Calculated properties

rocksalt lead monoselenide (Fm-3m) by DFT-PBEsol → lattice constant a 6.102 Å, density 8.364 g/cm³, mean distance to the nearest neighbour 3.051 Å, mean distance from Se to its 6 nearest neighbours 3.051 Å; vs measured: a = 6.147 Å (300 K), density = 8.3 g/cm³ (rock salt, 300 K)
ZrPdPtSi2 (I-4m2) by DFT-r2SCAN → density of states within about 0.4 eV of the Fermi level 0.503 states/eV per atom
LaCuAu2 (Cmcm) by vdW-DF3-opt2 → calculated band gap 0.0 eV
CuAgAs2S2 (P21/c), 2/2 superlattice by DFT-r2SCAN → formation energy -0.2 eV per atom
AuPO2 (Pm) by MS2 (remark: doubtful: the gap is so narrow that the bands may be crossed or inverted) → calculated band gap 0.1 eV
Co4NiAg (Amm2) by PBEsol+DMFT → largest lasting moment of a d shell in the paramagnet 1.421 μB, largest instantaneous moment of a d shell 1.790 μB, mass enhancement of the quasiparticles 3.384
cadmium monoxide (Fm-3m) by SevenNet-0 (machine-learned potential) → volume 14 Å³ per atom; vs measured: volume = 12.95 Å³/atom (diffraction)
UCo2Pt2Sn (P-4m2), 2/2 superlattice by PBEsol+SOC (remark: doubtful) → density of states within about 0.4 eV of the Fermi level 1.376 states/eV per atom, largest spin moment on one atom 1.253 μB, largest orbital moment on one atom, in size 1.200 μB
Ag2AlInSe4 (Pm), 1/1 superlattice by PET-OMat-S (machine-learned potential) → shear modulus (Hill average) 13.14 GPa, Young's modulus (Hill average) 35.64 GPa, highest zone-centre vibration of the computed cell 390.6 cm⁻¹, Poisson's ratio (Hill average) 0.356, longitudinal speed of sound in a polycrystal 3.405 km/s, transverse speed of sound in a polycrystal 1.610 km/s
wurtzite magnesium monoxide by r²SCAN+rVV10 → volume 12 Å³ per atom; vs measured: MgO (Fm-3m): volume = 9.34 Å³/atom (diffraction)
BaSrCa4SeTe5 (C2/m), 2/2 superlattice by LC-ωPBE → calculated band gap 6.7 eV
Sr2AgPdAu8 (P-6m2), 2/2 superlattice by DFT-PBEsol → density of states within about 0.4 eV of the Fermi level 0.340 states/eV per atom
L12 TiIr3 by DFT-r2SCAN → density of states within about 0.4 eV of the Fermi level 0.693 states/eV per atom
GaAlO2 (R-3m) by DFT-r2SCAN → density of states within about 0.4 eV of the Fermi level 0.022 states/eV per atom
manganese disulphide (P63/mmc) by HLE17 → density of states within about 0.4 eV of the Fermi level 0.389 states/eV per atom, spin polarisation near the Fermi level 51.29 %, largest spin moment on one atom 3.408 μB; vs measured: MnS2 (Pa-3): ordered moment = 5 μB (for Mn, 4.2 K)
TaTiSi4 (P2/c), 2/2 superlattice by PET-OMat-S (machine-learned potential) → shear modulus (Hill average) 116.5 GPa, Young's modulus (Hill average) 280.9 GPa, Poisson's ratio (Hill average) 0.206, longitudinal speed of sound in a polycrystal 6.936 km/s, transverse speed of sound in a polycrystal 4.222 km/s, elastic Debye temperature 570.1 K
ZrTiTa2Co2 (Cmmm), 1/1 superlattice by DFT-PBEsol → formation energy -0.2 eV per atom
CoIr2Si2 (P-3m1) by DFT-PBEsol → elastic constant C33 437.7 GPa, elastic constant C44 128.7 GPa, highest zone-centre vibration of the computed cell 397.1 cm⁻¹, Poisson's ratio (Hill average) 0.300, longitudinal speed of sound in a polycrystal 5.605 km/s, transverse speed of sound in a polycrystal 2.995 km/s
BaSrZn4Bi4 (P4/mmm), 1 + 1 superlattice by DFT-r2SCAN (remark: doubtful: the k-mesh, or the interpolation on it, may be too coarse) → density of states within about 0.4 eV of the Fermi level 0.273 states/eV per atom
Nb2Ir2SiGe (P-6m2) by PET-OMat-S (machine-learned potential) → bulk modulus 230 GPa
Os4Ga (I4/m) by PET-MAD-S 1.6 (machine-learned potential) → elastic constant C44 181.4 GPa, highest zone-centre vibration of the computed cell 212.0 cm⁻¹, Poisson's ratio (Hill average) 0.292, longitudinal speed of sound in a polycrystal 5.191 km/s, transverse speed of sound in a polycrystal 2.814 km/s, elastic Debye temperature 387.6 K
CsGdSe2 (R-3m) by DFT-PBEsol → hole mass (harmonic mean over directions) 0.390 m_e, shear modulus (Hill average) 21.85 GPa, Young's modulus (Hill average) 54.81 GPa, elastic constant C11 65.93 GPa, elastic constant C12 18.71 GPa, elastic constant C13 23.39 GPa
Lu4Sb2BiAs (R-3m), 2/2 superlattice by PET-MAD-S 1.6 (machine-learned potential) → formation energy -1.2 eV per atom
W3Sn (Pm-3n) by optPBE-vdW → formation energy 0.4 eV per atom